DFT results

PBE gives Si3GeSn2 [Imm2] (-2% biaxial strain in the (001) plane) a V/N of 25.1 Å^3/atom. PBE predicts that YP [F-43m, cubic] has a V/N of 31.1 Å^3/atom. As measured, YP (Fm-3m) has a volume of 22.69 Å³/atom (diffraction). vdW-DF gives InGaS2 [I222] a V/N of 26.2 Å^3/atom. r2SCAN+rVV10 predicts that GaIn2AsSb2 [P3m1, trigonal] (under an applied pressure of 6 GPa) has a V/N of 27.7 Å^3/atom. PBE predicts that SnIn2Ag4Sb [Pmm2, orthorhombic] (under an applied pressure of 1.5 GPa) has a V/N of 22.1 Å^3/atom. PBE predicts that Ni2Fe3 [P4/mmm, tetragonal] ((001) plane strained biaxially by +1.2%) has a V/N of 11.5 Å^3/atom. MACE-MPA-0 (machine-learned potential) predicts that HfTi2SrO6 [P4/mmm, tetragonal] has a V/N of 11.8 Å^3/atom. PBE+U predicts that Co6Er2Sr4O13 [Fmmm, orthorhombic] has a V/N of 13.7 Å^3/atom. PET-OMat-S (machine-learned potential) predicts that half-Heusler NiScSb has a V/N of 18.9 Å^3/atom. r2SCAN+rVV10 gives Pb4Bi2S5Te2 [R-3m] a V/N of 28.5 Å^3/atom. PET-OMat-S (machine-learned potential) gives MoTa2C3 [C2/m, monoclinic] (uniaxial strain ∥ [001]: -1.5%) a V/N of 10.9 Å^3/atom. r2SCAN+D3(BJ) predicts that AgCsF2 [P4/mmm, tetragonal] has a V/N of 21.0 Å^3/atom. r2SCAN+D3(BJ) predicts that ordered In0.75Ga0.25Te0.375Se0.625 [Pm, monoclinic] ((001) plane strained biaxially by +2%) has a V/N of 31.5 Å^3/atom. r2SCAN+D4 gives Al3Cu [P4/mmm, tetragonal] a V/N of 14.4 Å^3/atom. LDA predicts that ordered BaZr0.5Ti0.5O3 [P4/mmm, tetragonal] (under an applied pressure of 8 GPa) has a V/N of 12.8 Å^3/atom. SevenNet-0 (machine-learned potential) gives CoCuSr2O6 [P4/mmm, tetragonal] (uniaxial strain ∥ [100]: -1%) a V/N of 11.7 Å^3/atom. SevenNet-l3i5 (machine-learned potential) predicts that ordered Sn0.1Ge0.9 [Imm2, orthorhombic] has a V/N of 24.8 Å^3/atom. PBE gives La7Fe2Pb [P4/mbm] a V/N of 30.3 Å^3/atom. Stillinger-Weber (force field) predicts that ordered Hg0.5Zn0.5S [P3m1, trigonal] ((11-20) plane strained biaxially by +3%) has a V/N of 22.9 Å^3/atom. MACE-MPA-0 (machine-learned potential) gives ordered GaAs0.25Sb0.75 [Cm, monoclinic] (under an applied pressure of 1 GPa) a V/N of 27.7 Å^3/atom. PET-OMat-S (machine-learned potential) gives TiPt2NiSi4 [Pm] a V/N of 14.7 Å^3/atom. PBEsol gives pyrochlore Ti2Lu2O7 (under an applied pressure of 8 GPa) a V/N of 10.9 Å^3/atom. LDA gives Ru2TaTi [P2/m, monoclinic] a V/N of 14.9 Å^3/atom. GFN1-xTB (tight binding) gives wurtzite GaP a V/N of 22.5 Å^3/atom. When GaP (F-43m) is measured, the volume is 20.24 Å³/atom (diffraction). MACE-MPA-0 (machine-learned potential) gives SnTiSi2O8 [P3, trigonal] (under an applied pressure of 4.5 GPa) a V/N of 17.3 Å^3/atom. PET-OMat-S (machine-learned potential) predicts that Cu4RbS3 [P4/mmm, tetragonal] has a V/N of 18.3 Å^3/atom. PET-OMAD-S (machine-learned potential) gives Bi6YNa [P4/mmm, tetragonal] ((001) plane strained biaxially by -3%) a V/N of 28.7 Å^3/atom. PET-OMAD-S (machine-learned potential) gives SnSi5C6 [P3m1, trigonal] a V/N of 11.2 Å^3/atom. r2SCAN+D3(BJ)-ATM predicts that WS2 [P63/mmc, hexagonal] has a V/N of 18.2 Å^3/atom. Experiment gives it a volume of 17.68 Å³/atom (diffraction). PET-MAD-S 1.6 (machine-learned potential) predicts that Cd4Mg2S3Se3 [P3m1, trigonal] has a V/N of 26.2 Å^3/atom. PBE+D3(BJ) predicts that SnMo3S8 [Imm2] has a V/N of 18.5 Å^3/atom. PET-OMat-S+D3(BJ) (machine-learned potential) predicts that ordered W0.5Mo0.5STe [P-6m2, hexagonal] ((0001) plane strained biaxially by +4.5%) has a V/N of 21.8 Å^3/atom.